formula; symmetry; system; experiment; method; result
PtRb2F6; P-3m1; -; a = 5.96, c = 4.83 Å (trigonal); DFT-PBE; "crystal density 4.971 g/cc; mean nearest-neighbor separation 2.213 Å; cell length a 6.092 Å; c lattice constant 4.989 Å; ⟨d⟩ from the Pt site to its 6 NNs 1.969 Å"
Cu2AgTaTi; I4mm; -; -; DFT-r2SCAN; "crystal density 10.29 g/cc; mean nearest-neighbor separation 2.692 Å; cell length a 2.796 Å; c lattice constant 19.14 Å; ⟨d⟩ from the Ta site to its 12 NNs 2.835 Å"
GaAgPtLi; F-43m; -; -; DFT-PBEsol; "crystal density 10.69 g/cc; mean nearest-neighbor separation 2.676 Å; cell length a 6.179 Å; ⟨d⟩ from the Li site to its 8 NNs 2.676 Å"
half-Heusler ZrNiSn; F-43m; +2% biaxial strain in the (001) plane; unstrained ZrNiSn (MgAgAs type, F-43m): density = 7.81 g/cm³ (X-ray density, X-ray powder diffraction); DFT-PBEsol; "crystal density 7.750 g/cc; mean nearest-neighbor separation 2.654 Å; shortest Sn–neighbor distance in the first coordination shell 2.654 Å; maximum first-shell Sn–neighbour separation r_max 2.654 Å; (001) out-of-plane strain -1.056 %"
Ni2SiGe; P4/mmm; -; -; DFT-PBE; "crystal density 7.344 g/cc; mean nearest-neighbor separation 2.521 Å; cell length a 4.159 Å; c lattice constant 2.851 Å; ⟨d⟩ from the Ni site to its 12 NNs 2.646 Å"
SnOS; P213; -; SnOS (phase not stated): density = 5.31 g/cm³ (experimental, not X-ray); DFT-PBEsol; crystal density 5.923 g/cc
PbZr; Pm-3m; -; -; DFT-PBEsol; "crystal density 10.75 g/cc; mean nearest-neighbor separation 3.105 Å; cell length a 3.585 Å; ⟨d⟩ from the Zr site to its 8 NNs 3.105 Å"
TiSnBa2O6; Fm-3m; -2% uniaxial strain along [110]; -; DFT-PBEsol; "crystal density 6.743 g/cc; mean nearest-neighbor separation 2.147 Å; shortest Sn–neighbor distance in the first coordination shell 2.066 Å; maximum first-shell Sn–neighbour separation r_max 2.092 Å; average transverse strain 0.494 %"
ZrAl2BaS6; I-42m; -; -; DFT-PBE; "crystal density 3.898 g/cc; mean nearest-neighbor separation 2.511 Å; cell length a 6.443 Å; c lattice constant 9.746 Å; mean first-shell distance at the S site 2.462 Å"
NiSi2; Fm-3m; -; density = 4.83 g/cm³, a = 5.41 Å (C1 (CaF2 type)); DFT-PBEsol; "crystal density 4.871 g/cc; mean nearest-neighbor separation 2.334 Å; cell length a 5.390 Å; ⟨d⟩ from the Ni site to its 8 NNs 2.334 Å"
Ni2Ge; P63/mmc; -; a = 3.934, c = 5.056 Å (B8_1); DFT-PBE; "crystal density 8.821 g/cc; mean nearest-neighbor separation 2.399 Å; cell length a 4.028 Å; c lattice constant 5.092 Å; mean first-shell distance at the Ni site 2.595 Å"
NbCr2TiO8; Cmmm; -; -; DFT-r2SCAN; "crystal density 4.978 g/cc; mean nearest-neighbor separation 1.947 Å; cell length a 6.435 Å; length of lattice vector b 6.473 Å; c lattice constant 5.970 Å; ⟨d⟩ from the Cr site to its 6 NNs 1.946 Å"
LaPdSb2; P4/nmm; -; -; DFT-PBEsol; "crystal density 8.171 g/cc; mean nearest-neighbor separation 2.960 Å; cell length a 4.475 Å; c lattice constant 9.922 Å; ⟨d⟩ from the Pd site to its 8 NNs 2.923 Å"
HgMn2S3; Imm2; no spin; -; DFT-PBE; "crystal density 5.872 g/cc; mean nearest-neighbor separation 2.243 Å"
GeI4; P-43m; -; GeI4 (Pa-3): density = 4.4 g/cm³; r²SCAN+D3(BJ); "crystal density 4.261 g/cc; mean nearest-neighbor separation 2.517 Å; cell length a 6.092 Å; ⟨d⟩ from the Ge site to its 4 NNs 2.517 Å"
ZnCd2SSe2; I-4m2; -; -; DFT-PBE; "crystal density 5.045 g/cc; mean nearest-neighbor separation 2.536 Å; cell length a 4.195 Å; c lattice constant 17.97 Å; ⟨d⟩ from the Zn site to its 4 NNs 2.503 Å"
TaNb4N5; I4/mmm; -; -; DFT-PBEsol; "crystal density 9.824 g/cc; mean nearest-neighbor separation 2.167 Å; cell length a 3.089 Å; c lattice constant 22.05 Å; ⟨d⟩ from the Ta site to its 6 NNs 2.163 Å"
Ge2Sn; P3m1; -; -; DFT-PBE; "crystal density 5.242 g/cc; mean nearest-neighbor separation 2.598 Å; cell length a 4.265 Å; c lattice constant 21.23 Å; ⟨d⟩ from the Sn site to its 4 NNs 2.699 Å"
MoV3Se8; C2/m; -; -; DFT-r2SCAN; "crystal density 6.099 g/cc; mean nearest-neighbor separation 2.507 Å; cell length a 10.91 Å; length of lattice vector b 6.965 Å; c lattice constant 6.311 Å; β (conventional cell) 90.25 deg"
rock-salt SnSe; Fm-3m; -; "a = 6.02 Å (cF8); SnSe (orthorhombic, Pnma): density = 6.179 g/cm³ (300 K)"; DFT-PBEsol; "crystal density 6.248 g/cc; mean nearest-neighbor separation 2.973 Å; cell length a 5.945 Å; ⟨d⟩ from the Se site to its 6 NNs 2.973 Å"
GaAlO3; R-3c; -; -; DFT-PBEsol; "crystal density 5.207 g/cc; mean nearest-neighbor separation 1.843 Å; cell length a 4.952 Å; c lattice constant 13.04 Å; ⟨d⟩ from the Ga site to its 12 NNs 2.562 Å"
B2 CdGd; -; -; a = 3.75 Å (powder, X-ray diffraction); DFT-PBEsol; "crystal density 8.744 g/cc; mean nearest-neighbor separation 3.216 Å; cell length a 3.714 Å; ⟨d⟩ from the Cd site to its 8 NNs 3.216 Å"
WTaSe4; P-6m2; -; W0.50Ta0.50Se2 (alloy, CdCl2 type, R-3m): density = 8.999 g/cm³ (powder, X-ray density); rVV10; "crystal density 8.505 g/cc; mean nearest-neighbor separation 2.603 Å; cell length a 3.425 Å; c lattice constant 13.08 Å; ⟨d⟩ from the Se site to its 3 NNs 2.603 Å"
HfZr2CN2; P3m1; -; -; DFT-PBEsol; "crystal density 9.271 g/cc; mean nearest-neighbor separation 2.274 Å; cell length a 3.238 Å; c lattice constant 7.911 Å; ⟨d⟩ from the Zr site to its 6 NNs 2.293 Å"